compound, symmetry, system, method, remark, result, measured
orthorhombic nickel sulfate (NiSO4), Cmcm, -, HSEsol, -, calculated E_g 4.88 eV, -
orthorhombic antimony trifluoride (SbF3), Ama2, -, vdW-DF3-opt2, -, cell parameter a 7.178 Å; lattice parameter b 7.346 Å; c lattice constant 4.818 Å, "a = 7.26, b = 7.46, c = 4.95 Å (single crystal, single-crystal diffraction, on the paper's own axes)"
orthorhombic neodymium(III) telluride (Nd2Te3), Pnma, using the r2SCAN-rVV10 relaxed structure, G₀W₀@HSE06, 4f levels left out, calculated E_g 0.77 eV, Nd2Te3 (phase not stated): band gap 0.8 eV
cesium tin(IV) iodide double perovskite, -, -, r2SCAN meta-GGA, -, formation enthalpy -1.07 eV per atom, -
orthorhombic Ba3Gd2P4S16, Pbcn, -, vdW-DF-cx, in its own antiferromagnetic order, net spin moment 0.00 μ_B/atom, -
monoclinic indium(III) chloride (InCl3), C2/m, -, r2SCANh, -, formation enthalpy -1.41 eV per atom, formation enthalpy -128.5 kcal/mol (298 K)
α-quartz-type gallium arsenate, -, -, vdW-DF-cx, -, isotropic modulus of rigidity 21.6 GPa; isotropic modulus of elasticity E 53.7 GPa; Poisson's ratio of a randomly oriented polycrystal 0.241; c11 50.9 GPa; c12 19.1 GPa; c13 21.8 GPa, "C11 59.3 GPa (by Brillouin spectroscopy, on a single crystal), C12 21.1 GPa (single crystal, Brillouin spectroscopy)"
monoclinic TlCr5Se8, C2/m, single point on the r2SCAN geometry, HLE17, -, calculated E_g 0.11 eV, -
orthorhombic samarium chromite (SmCrO3), Pnma, -, r2SCAN meta-GGA, -, atomic volume 11.3 A^3/atom, SmCrO3 (Pm-3m): volume 11.50 Å³/atom (diffraction)
corundum-type rhodium(III) oxide, -, single point on the r2SCAN geometry, CAM-B3LYP, -, calculated direct band gap 6.10 eV, "Rh2O3 (III, Pbca): band gap 1.2 eV"
lacunar spinel GaV4Se8, F-43m, -, r2SCAN+rVV10, -, net spin moment 0.38 μ_B/atom, "GaV4Se8 (rhombohedral lacunar spinel, R3m): saturation moment per atom 0.06462 μB (single crystal, in a saturating field, SQUID magnetometry)"
scheelite-type lithium gadolinium fluoride, -, -, HSE06+D3, -, bulk modulus K 87 GPa, bulk modulus 76 GPa (Birch-Murnaghan fit)
CsCl-type ScPt, -, -, DFT-LDA, -, cell parameter a 3.229 Å, a = 3.268 Å (CsCl type)
GdScO3, Pnma, -, DFT (PBEsol), -, calculated direct band gap 3.38 eV, -
pyrite-type silicon diphosphide, Pa-3, -, r2SCAN meta-GGA, -, formation enthalpy -0.14 eV per atom, -
CaFe4Sb12, Im-3, -, optB86b-vdW, -, Fe spin moment 0.57 μB, -
hexagonal Mn2Mo3O8, P63mc, -, SCAN, -, atomic volume 11.3 A^3/atom, volume 11.50 Å³/atom (diffraction)
hexagonal Re2C, P63/mmc, -, DFT (PBE), -, formation enthalpy -0.05 eV per atom, -
B6O, R-3m, -, HSE06 hybrid DFT, -, cell parameter a 5.358 Å; c lattice constant 12.263 Å, "a = 5.386, c = 12.319 Å (diffraction)"
M'-YTaO4, P2/c, -, BLYP, -, atomic volume 13.3 A^3/atom, volume 12.25 Å³/atom (diffraction)
C15 ScCo2, -, -, RPBE, -, net spin moment 0.63 μ_B/atom, -
Ba2In2Se5, Pbca, -, r2SCANh, -, calculated E_g 2.50 eV, -
orthorhombic ErBiW2O9, Pnma, -, vdW-DF3-opt2, -, cell parameter a 31.977 Å; lattice parameter b 5.646 Å; c lattice constant 3.924 Å, "a = 32.112, b = 5.64, c = 3.958 Å (293 K, diffraction, on the paper's own axes)"
Hf2InC MAX phase, P63/mmc, -, vdW-DF2, -, atomic volume 18.8 A^3/atom, -
triclinic LiAl(PO4)(OH), P-1, -, PBE+D3, -, calculated E_g 5.95 eV, -
orthorhombic cesium tin iodide (CsSnI3), Pnma, -, HSE06 hybrid DFT, it relaxed far from the starting structure, formation enthalpy -1.03 eV per atom, -
fcc gold, -, -, DFT (PBE), -, cell parameter a 4.157 Å, a = 4.08 Å (fcc)
cubic mercury chromium sulfide (HgCr2S4), Fd-3m, -, DFT-LDA, -, maximum phonon frequency at Γ with the non-analytical term correction 391 cm-1, -
zinc-blende indium phosphide, F-43m, -, "PET-OMat (a learned potential that was trained on PBE), at its own relaxed structure and not DFT's", -, formation enthalpy -0.23 eV per atom, formation enthalpy -22 kcal/mol
beta-gallium oxide, C2/m, single point on the r2SCAN geometry, HISS, -, calculated direct band gap 5.34 eV, "smallest direct gap 4.9 eV (β, ARPES)"
hexagonal Ni2Mo3O8, P63mc, -, MS2, -, Ni spin moment 1.60 μB, "ordered moment 1.1 μB (hexagonal, polar honeycomb M2Mo3O8 type, single crystal, for Ni, 2 K, single-crystal neutron diffraction)"
orthorhombic Cs2CdGe3Se8, P212121, -, DFT (PBEsol), -, cell parameter a 7.686 Å; lattice parameter b 12.641 Å; c lattice constant 17.807 Å, "a = 7.705, b = 12.682, c = 17.821 Å (293 K, diffraction, on the paper's own axes)"